Calculated properties

* Al3Ga4As7 (space group Cm), point defect Hg_{Ga} (site 3 of 4), 1 of 12 replaced: DFT-PBEsol lattice parameter a 6.985 Å, b-axis lattice constant 4.032 Å, unit cell dimension c 23.17 Å, mean dopant–neighbour distance over the 4 closest atoms 2.586 Å, relative change in volume per atom 0.838 %
* Si2CGe (space group P3m1): DFT-PBEsol lattice parameter a 3.450 Å, unit cell dimension c 17.71 Å
* TiNbSi2 (space group Immm): DFT-PBE lattice parameter a 3.576 Å, b-axis lattice constant 4.544 Å, unit cell dimension c 7.541 Å, D_calc 5.337 g/cc, average nearest-neighbor distance 2.587 Å, shortest interatomic distance d_min 2.575 Å
* gold(I) bromide, nanosheet: DFT-PBEsol lattice parameter a 5.756 Å, b-axis lattice constant 5.885 Å, vertical height h between the lowest and highest atoms 4.010 Å
* Cu2OSe (space group P-4m2), biaxially strained by -1.6% in the ordered crystal's own (001) plane: DFT-PBE lattice parameter a 3.200 Å, unit cell dimension c 5.968 Å
* ordered CdS0.5Se0.5 (space group Pmn2_1): DFT-r2SCAN lattice parameter a 4.249 Å, b-axis lattice constant 8.509 Å, unit cell dimension c 6.000 Å, D_calc 5.142 g/cc, average nearest-neighbor distance 2.575 Å, shortest interatomic distance d_min 2.548 Å
* hexaindium heptasulfide (space group P2_1/m): DFT-PBEsol lattice parameter a 9.054 Å, b-axis lattice constant 3.875 Å, unit cell dimension c 17.09 Å, D_calc 5.169 g/cc, average nearest-neighbor distance 2.600 Å, cell angle beta (conventional cell) 101.8 °; vs expt.: a = 9.09, b = 3.887 Å (crystal structure determination, on the paper's own axes)
* Bi2OS2 (space group P4/nmm): PBE+D3(BJ) lattice parameter a 3.950 Å, unit cell dimension c 13.86 Å, D_calc 7.651 g/cc, average nearest-neighbor distance 2.508 Å, mean interlayer spacing ⟨d⟩ 13.86 Å; vs expt.: a = 3.961, c = 13.808 Å (powder XRD)
* Sb4S3Te3, Br substituting for Te (site 1 of 3) in a sheet, 1 in 6: DFT-PBEsol lattice parameter a 3.982 Å, b-axis lattice constant 7.214 Å, vertical height h between the lowest and highest atoms 7.204 Å, mean dopant–neighbour distance over the 6 closest atoms 3.100 Å, change in the in-plane area per atom 1.900 %
* LaBi2O4Br (space group P4/mmm): DFT-PBE lattice parameter a 4.008 Å, unit cell dimension c 9.498 Å
* Cd8SSeTe6 (space group Pmm2): DFT-PBE lattice parameter a 4.585 Å, b-axis lattice constant 18.37 Å, unit cell dimension c 6.458 Å
* ordered Cd0.5Zn0.5O (space group P3m1), point defect Ag_{Cd} (site 2 of 2), 1 of 8 replaced: DFT-PBEsol lattice parameter a 3.350 Å, unit cell dimension c 11.33 Å, mean dopant–neighbour distance over the 4 closest atoms 2.175 Å, relative change in volume per atom -0.450 %
* ilmenite-type LiAsO3 (space group R-3): DFT (LDA) lattice parameter a 4.805 Å, unit cell dimension c 13.88 Å; vs expt.: a = 4.808, c = 14.21 Å (diffraction)
* ReHgO3 (space group Pm-3m): DFT-PBE lattice parameter a 3.947 Å, D_calc 11.74 g/cc, average nearest-neighbor distance 2.137 Å, average nearest-neighbor distance around Re (CN = 6) 1.973 Å
* Mn2P (space group P-62m), B substituting for P (site 1 of 2), 16.7% B: DFT-PBE lattice parameter a 6.008 Å, unit cell dimension c 3.229 Å, mean dopant–neighbour distance over the 9 closest atoms 2.290 Å, relative change in volume per atom -2.981 %
* As4P3Cl3 (space group Pc): PBE+D3(BJ) lattice parameter a 3.680 Å, b-axis lattice constant 9.934 Å, unit cell dimension c 13.29 Å
* hexagonal nickel(II) telluride: DFT-PBEsol lattice parameter a 3.993 Å, unit cell dimension c 5.183 Å, D_calc 8.644 g/cc, average nearest-neighbor distance 2.618 Å, shortest interatomic distance d_min 2.592 Å; vs expt.: a = 3.965 Å (NiAs type, X-ray powder diffraction), density = 8.5 g/cm³ (NiAs type, X-ray density, X-ray powder diffraction)
* M'-type yttrium tantalate, point defect N_{O} (3-fold site), 1 of 16 replaced: DFT-PBEsol lattice parameter a 5.113 Å, b-axis lattice constant 5.437 Å, unit cell dimension c 5.294 Å, average nearest-neighbor distance at the doped site 1.932 Å, relative change in volume per atom 0.669 %
* YCu (space group Pm-3m): DFT-PBE lattice parameter a 3.481 Å, D_calc 6.002 g/cc, average nearest-neighbor distance 3.015 Å, average nearest-neighbor distance around Cu (CN = 8) 3.015 Å; vs expt.: a = 3.477 Å (300 K)
* ordered Hf0.5Ti0.5Si2 (space group Amm2), point defect Ga_{Si} (site 3 of 4), 5% Ga doping: DFT-PBEsol lattice parameter a 3.601 Å, b-axis lattice constant 3.590 Å, unit cell dimension c 13.90 Å, mean dopant–neighbour distance over the 8 closest atoms 2.657 Å, relative change in volume per atom 0.416 %
* GaAl2B5N8 (space group Pm): DFT-PBEsol lattice parameter a 4.584 Å, b-axis lattice constant 2.762 Å, unit cell dimension c 9.688 Å, D_calc 3.923 g/cc, average nearest-neighbor distance 1.617 Å, cell angle beta (conventional cell) 90.17 °
* double perovskite ReSr2LiO6 (space group I4/m): DFT-PBEsol lattice parameter a 5.510 Å, unit cell dimension c 7.972 Å, D_calc 6.373 g/cc, average nearest-neighbor distance 2.041 Å, shortest interatomic distance d_min 1.886 Å
* sodium bismuthide (space group Fm-3m): DFT-r2SCAN lattice parameter a 7.606 Å
* TaPO5 (space group C2/c): DFT-r2SCAN lattice parameter a 7.450 Å, b-axis lattice constant 7.378 Å, unit cell dimension c 7.422 Å, D_calc 5.465 g/cc, average nearest-neighbor distance 1.641 Å, cell angle beta (conventional cell) 119.6 °
* zincblende indium nitride: DFT-PBE lattice parameter a 5.041 Å, D_calc 6.681 g/cc, average nearest-neighbor distance 2.183 Å, average nearest-neighbor distance around In (CN = 4) 2.183 Å; vs expt.: a = 4.98 Å (3C, 298 K), density = 6.97 g/cm³ (cubic, X-ray)
* ordered ZrS0.5SeTe0.5 (space group Pm): PBE+D3(BJ) lattice parameter a 6.215 Å, b-axis lattice constant 3.727 Å, unit cell dimension c 6.476 Å, D_calc 5.536 g/cc, average nearest-neighbor distance 2.647 Å, cell angle beta (conventional cell) 90.63 °
* ordered Sn0.2Si0.3Ge0.5 (space group Imm2): DFT-r2SCAN lattice parameter a 4.075 Å, b-axis lattice constant 20.45 Å, unit cell dimension c 5.757 Å
* BiTe (space group P-3m1): PBE+D3(BJ) lattice parameter a 4.419 Å, unit cell dimension c 23.90 Å; vs expt.: a = 6.47 Å (298 K)
* D022 niobium trialuminide (space group I4/mmm), point defect Mn_{Nb}, 11.1% Mn doping: DFT-PBEsol lattice parameter a 3.818 Å, unit cell dimension c 8.503 Å, mean dopant–neighbour distance over the 12 closest atoms 2.770 Å, relative change in volume per atom -1.027 %
* cubic potassium tantalate: DFT-PBE lattice parameter a 4.029 Å, D_calc 6.808 g/cc, average nearest-neighbor distance 2.181 Å, average nearest-neighbor distance around Ta (CN = 6) 2.014 Å; vs expt.: a = 3.99 Å (cubic perovskite), density = 7.012 g/cm³ (cubic perovskite)
* MnLiF3 (space group R-3), point defect Pb_{Li}, 1 of 8 replaced: DFT-r2SCAN lattice parameter a 5.390 Å, unit cell dimension c 13.86 Å, mean dopant–neighbour distance over the 6 closest atoms 2.554 Å, relative change in volume per atom 6.264 %
* rocksalt lead selenide (space group Fm-3m): DFT-r2SCAN lattice parameter a 6.178 Å, D_calc 8.062 g/cc, average nearest-neighbor distance 3.089 Å, shortest interatomic distance d_min 3.089 Å; vs expt.: a = 6.125 Å (cubic), density = 8.15 g/cm³ (300 K)